Calculated properties

* Mg₂ZnSe₂S [Cmc2₁, no. 36]: evGW0 from r2SCAN minimum vertical QP gap in eigenvalue-only self-consistent GW with fixed W (evGW0) 4.46 eV
* Ag₃SbO₄ [P4₁, no. 76]: evGW0 from r2SCAN minimum vertical QP gap in eigenvalue-only self-consistent GW with fixed W (evGW0) 1.67 eV
* ZnHfN₂ [P3m1, no. 156]: evGW0 from r2SCAN minimum vertical QP gap in eigenvalue-only self-consistent GW with fixed W (evGW0) 3.84 eV
* Ag₂CdO₄ [I4₁/amd, no. 141]: evGW0 from r2SCAN minimum vertical QP gap in eigenvalue-only self-consistent GW with fixed W (evGW0) 2.43 eV
* Cd₄ZnTe₅ [R3m, no. 160]: evGW0 from r2SCAN minimum vertical QP gap in eigenvalue-only self-consistent GW with fixed W (evGW0) 1.79 eV [lab value: Cd4ZnTe5 (alloy, F-43m): band gap = 1.57 eV (300 K, optical transmission cut-on)]
* MgGa₂SnN₄ [I4̄2m, no. 121]: evGW0 from r2SCAN minimum vertical QP gap in eigenvalue-only self-consistent GW with fixed W (evGW0) 2.74 eV
* Mg₂ZnTe₃ [Cc, no. 9]: evGW0 from r2SCAN minimum vertical QP gap in eigenvalue-only self-consistent GW with fixed W (evGW0) 3.62 eV
* In₄SnS₈ [R3m, no. 160]: evGW0 from r2SCAN minimum vertical QP gap in eigenvalue-only self-consistent GW with fixed W (evGW0) 1.83 eV [lab value: In4SnS8 (Fd-3m): band gap = 2.0 eV (approximate)]
* wurtzite-derived Zn₃MoN₄: evGW0 from r2SCAN minimum vertical QP gap in eigenvalue-only self-consistent GW with fixed W (evGW0) 3.78 eV
* SiAs₄Se₈ [F4̄3m, no. 216]: evGW0 from r2SCAN minimum vertical QP gap in eigenvalue-only self-consistent GW with fixed W (evGW0) 1.78 eV
* ZrGeTe4 [Cmc21]: evGW0 from r2SCAN minimum vertical QP gap in eigenvalue-only self-consistent GW with fixed W (evGW0) 0.96 eV
* BaY2O4 [Pnma]: evGW0 from r2SCAN minimum vertical QP gap in eigenvalue-only self-consistent GW with fixed W (evGW0) 5.72 eV
* Zn₂SiO₄ phase III: evGW0 from r2SCAN minimum vertical QP gap in eigenvalue-only self-consistent GW with fixed W (evGW0) 6.20 eV [lab value: Zn2SiO4 (willemite, R-3): band gap = 5.4 eV]
* chalcopyrite CdSiAs2 [I-42d]: evGW0 from r2SCAN minimum vertical QP gap in eigenvalue-only self-consistent GW with fixed W (evGW0) 1.55 eV [lab value: band gap = 1.6 eV]
* CsCl-type CaO: evGW0 from r2SCAN minimum vertical QP gap in eigenvalue-only self-consistent GW with fixed W (evGW0) 6.23 eV [lab value: CaO (Fm-3m): smallest direct gap = 7.08 eV (assigned to Γ though others put the least direct gap at X, at an unstated temperature)]
* wolframite-type ScNbO4 [P2/c]: evGW0 from r2SCAN minimum vertical QP gap in eigenvalue-only self-consistent GW with fixed W (evGW0) 5.91 eV [lab value: band gap = 4.8 eV (monoclinic wolframite-type, powder, UV-vis diffuse reflectance)]
* Al₂GeTe [I4̄2d, no. 122]: evGW0 from r2SCAN minimum vertical QP gap in eigenvalue-only self-consistent GW with fixed W (evGW0) 1.93 eV
* ScGa₃N₄ [Cm, no. 8]: evGW0 from r2SCAN minimum vertical QP gap in eigenvalue-only self-consistent GW with fixed W (evGW0) 3.75 eV